Computed values

B1 O3 V1 [R-3c, No. 167], at the lattice parameters of CrBO3
functional: HSE03
net magnetic moment μ: 0.40 μ_B/atom
measured: unstrained B1 O3 V1 (R-3c): saturation moment per atom = 0.362 μB (single crystal, static magnetisation)

Mo2 S6 W1 [P3m1, No. 156]
functional: GGA-PBEsol
m_e*: 0.59 m_e

ordered PbSnSe1.5S0.5 [I4/mmm, No. 139], at 1 GPa
functional: r²SCAN
ΔV/V_0: -1.783 %

Al1 As3 Ga1 In1 [P3m1, No. 156]
functional: PET-OMat-S (machine-learned potential)
E_form: -0.32 eV/atom

Al4PAs3 [R3m], +1.5% biaxial strain in the (0001) plane
functional: PBE0
remark: doubtful: the k-mesh, or the interpolation on it, may be too coarse
calculated bandgap: 2.77 eV

As1 B2 N1 [P-4m2, No. 115]
functional: r²SCAN
lowest optical phonon frequency at Γ (imaginary shown as negative): 322.7 cm^-1

TiSiO4 [Cmmm], +1.5% uniaxial strain along [001]
functional: GGA-PBEsol
lowest optical phonon frequency at Γ (imaginary shown as negative): 93.05 cm^-1

ZrTiO4 [F-43m]
functional: GGA-PBE
mean atomic volume: 28.0 Å3/atom

Cr2OTeI2 [Pmm2]
functional: rev-vdW-DF2
net magnetic moment μ: 1.01 μ_B/atom

In2 Te5 [I4/m, No. 87]
functional: LAK
mean atomic volume: 39.2 Å3/atom
measured: In2 Te5 (C2/c): volume = 35.19 Å³/atom (diffraction)

Ni1 O1, sheet, biaxially strained in plane by +1%
functional: LDA
calculated bandgap: 0.00 eV

Al9 Ti2 W1 [P4/mmm, No. 123]
functional: GGA-PBEsol
average DOS within approximately ±0.4 eV of the Fermi level: 0.604 states/eV per atom

Fe1 Pt1 [Pm-3m, No. 221]
functional: GGA-PBEsol
remark: not the ground state
mean atomic volume: 13.8 Å3/atom
measured: Fe1 Pt1 (P4/mmm): volume = 13.70 Å³/atom (diffraction)

fluorite CdF2 [Fm-3m, No. 225], uniaxial strain ε = -4.5% along [110]
functional: GW (G0W0@PBE)
calculated bandgap: 5.45 eV
measured: unstrained CdF2 (cubic fluorite, Fm-3m): band gap = 8.0 eV

F6 Rb2 Si1 [Fm-3m, No. 225], uniaxial strain ε = -1% along [111]
functional: GGA-PBEsol
total energy per atom referenced to zero strain: 0.138 meV atom⁻¹
uniaxial stress (tension positive): -0.211 GPa

Lu1 Nb1 O4 [P-4m2, No. 115], at 12 GPa
functional: mBJ
remark: doubtful
m_e*: 0.89 m_e

Al2Cu [P-3m1], +1.2% biaxial strain in the (0001) plane
functional: GGA-PBE
mean atomic volume: 15.0 Å3/atom
measured: unstrained Al2Cu (I4/mcm): volume = 14.96 Å³/atom (diffraction)

Bi2FeAlO6 [R3], +6.75% shear strain between [1-100] and [0001]
functional: GGA-PBEsol
net magnetic moment μ: 0.50 μ_B/atom

cubic AlAs, +1.5% (001) biaxial strain
functional: r²SCAN
total energy per atom referenced to zero strain: 3.617 meV atom⁻¹
mean biaxial stress (tension positive): 1.713 GPa

Fe4 Ni3 [Immm, No. 71]
functional: GGA-PBEsol
mean atomic volume: 10.9 Å3/atom

Br1 Cd1 Hg1 P1 [Pmm2, No. 25], at 8 GPa
functional: SevenNet-l3i5 (machine-learned potential)
mean atomic volume: 25.4 Å3/atom

Hf1 S1 Se1 [P-3m1, No. 164]
functional: r2SCAN+rVV10
mean atomic volume: 23.7 Å3/atom

YFeTeO6 [P-31c]
functional: r²SCAN
largest local magnetic moment (spin contribution): 4.150 μB

Nb1 S2 Se2 W1 [P-6m2, No. 187]
functional: GFN1-xTB (tight binding)
remark: without LO-TO splitting
maximum zone-center phonon frequency (no LO-TO splitting): 433 cm^-1